At the r²SCAN level, Sr2MnGe2O7 [P-421m] shows a largest spin moment on one atom of 4.189 μB. In experiments on Sr2MnGe2O7 (P-421m), the ordered moment is 3.99 μB (for Mn, 2.5 K, neutron powder diffraction).
According to r2SCAN+rVV10, the (010) surface plane of silicon [P2₁/m, No. 11] (d_slab = 9.6 Å, hydrogen termination) has an ionization energy of 5.11 eV.
At the LAK level, PtCo₂W [Cmcm, No. 63] (remark: doubtful: it includes the strain energy of another functional's geometry) shows an energy of mixing from WCo3 and WPt3 in the P63/mmc structure of 21.50 meV/atom.
At the HSE level, the (010) surface plane of Zn₃CdS₄ [Cm, No. 8] (5.8 Å thick film) shows a mean distance to the nearest neighbour of 2.313 Å, a distance between the film's outermost nuclei of 4.319 Å and a shortest distance between two atoms of 2.256 Å.
At the r²SCAN level, the point defect Ni_Pd⁰ (next to 3 Ni and 9 Pd) in NiPd₄ [R3̄m, No. 166] (35-site supercell) shows a density of states within about 0.4 eV of the Fermi level of 0.990 states/eV per atom, a spin polarisation near the Fermi level of -37.56 %, a net spin moment of the cell of 16.84 μB and a largest spin moment on one atom of 1.125 μB.
According to GGA-PBEsol, Rb5AuO2Te [P4/mmm] has a formation energy of -1.03 eV/atom.
According to GGA-PBEsol, the point defect Bi_Te in Zn₃BeTe₄ [I4̄2m, No. 121] (1-in-16 replacement) has a substitution energy of 1.85 eV.
According to GAM, the point defect Bi_Ca in scheelite-type calcium tungstate (1-in-8 replacement) has a net spin moment of the cell of 1.001 μB and a largest spin moment on one atom of 0.284 μB.
According to HSE, the (010) surface plane of lithium zirconate [Cmmm, No. 65] (9.5 Å thick film) has a calculated band gap of 5.36 eV. When bulk Li2ZrO3 (C2/c) is measured, the smallest direct gap is 5.5 eV (powder, UV-vis diffuse reflectance).
According to HSE, Pb3SnS2Se2 [Pmm2] has a calculated widest gap near the Fermi level of 0.405 eV and a calculated gap between filled and empty levels of 0.405 eV.
At the r2SCAN+rVV10 level, the (110) surface plane of ZnRh₂Mo [P4/mmm, No. 123] (3.9 Å thick film) shows a work function of 4.73 eV.
At the r2SCAN+SOC level, the (110) surface of Ag2BiSbSe4 [Imma] (14.3 Å film) (remark: doubtful: it includes the strain energy of another functional's geometry) shows a surface energy of 0.26 J/m2.
According to r²SCAN, the (112̄0) surface plane of Cd₂RaP₂ [P3̄m1, No. 164] (8.8 Å thick film) has a surface energy of 0.61 J/m2.
According to HSE, ferroelectric rubidium dihydrogen phosphate has a calculated widest gap near the Fermi level of 7.158 eV and a calculated gap between filled and empty levels of 7.158 eV.
At the r2SCAN+rVV10 level, the (110) surface plane of Al₅AgCo₄ [P4/mmm, No. 123] (4.0 Å thick film) shows a work function of 4.80 eV.
According to r2SCAN+SOC, the point defect Hf_Ti in WTiZr₃Si₃ [P6̄c2, No. 188] (1-in-4 replacement) has a substitution energy of 0.33 eV.
At the r²SCAN level, the (112̄0) surface plane of NiY₂As₂ [P6₃/mmc, No. 194] (8.1 Å thick film) shows a surface energy of 1.43 J/m2.
According to vdW-DF2, the (112̄0) surface plane of In₃Pd₄Mg₂ [P3̄m1, No. 164] (9.1 Å thick film) has a work function of 4.53 eV.
According to r²SCAN, the point defect Al_B in In₂Hf₄BN [P3̄m1, No. 164] (1-in-4 replacement) has a density of states within about 0.4 eV of the Fermi level of 0.417 states/eV per atom.
According to r2SCAN+rVV10, the (110) surface plane of Ga₂Pd₃Mg₃ [Cmcm, No. 63] (7.7 Å thick film) has a surface energy of 1.30 J/m2.
According to HSE, the (100) surface plane of SnCdNaKS₄ [I4̄, No. 82] (10.5 Å thick film) has an electron affinity of 3.73 eV.
According to PET-OMat-S (machine-learned potential), Al₃Ni₂PdHf₃ [P6̄2m, No. 189] has a formation energy of -0.66 eV/atom.
At the HSE level, the (100) surface of Sc5GeSe5 [C2/m] (5.7 Å film) (remark: doubtful: it includes the strain energy of another functional's geometry) shows a surface energy of 1.37 J/m2.
At the r²SCAN level, the (0001) surface plane of Mo₂TaTi₂ [R3̄m, No. 166] (13.9 Å thick film) shows a surface energy of 2.48 J/m2.
According to HSE, the (001) surface plane of MnCu₄Te₄ [I4̄2m, No. 121] (5.9 Å thick film) (remark: doubtful: it includes the strain energy of another functional's geometry) has a surface energy of 0.41 J/m2.
At the HSE level, InLiK₂As₂ [Cmce, No. 64] shows a volume of 26.9 Å³/atom. Experiment gives InLiK2As2 (Cmce) a volume of 26.55 Å³/atom (diffraction).
According to HSE12, the (110) surface of Ba2Sn3O8 [C2/m] (17.1 Å film) (remark: doubtful: it includes the strain energy of another functional's geometry) has a surface energy of 0.83 J/m2.
At the HSE level, the (110) surface plane of AuScBaTe₃ [P2₁/m, No. 11] (11.5 Å thick film) shows an ionization energy of 4.68 eV.
At the r²SCAN level, the point defect Si_Ti⁰ in PdTi₂Si₂ [P4/mbm, No. 127] (30-site supercell) shows a mean outward shift of the defect site's first shell of neighbours of 0.003 Å and a largest shift of a host atom of 0.147 Å.
At the r²SCAN level, the (100) surface of Rb2CdF2Cl2 [I4/mmm] (11.4 Å film) shows a calculated band gap of 4.24 eV.
According to r²SCAN, Ta3Ru2Al [P4/mmm] has a formation energy of -0.29 eV/atom.
According to r2SCAN+rVV10+SOC, the (001) surface plane of Ge₄Si [I4₁/amd, No. 141] (d_slab = 14.0 Å, hydrogen termination) has an ionization energy of 4.67 eV.